PtS4Sn (P-3m1), +2.25% biaxial strain in the (0001) plane by PBE0 => theoretical band gap 1.66 eV
AsGa4P2Sb (Cm), +2.4% biaxial strain in the (001) plane by PBE0@PBE => theoretical band gap 1.41 eV
BaBr6Cs2Pb (P4/mmm), on the lattice of Cs2BaPbI6 by HSE06@PBE => theoretical band gap 3.34 eV
MoP (P-6m2), -2% uniaxial strain along [11-20] by LDA => theoretical band gap 0.00 eV; vs experiment: unstrained MoP (P-6m2): band gap = 0 eV (a metal, no gap)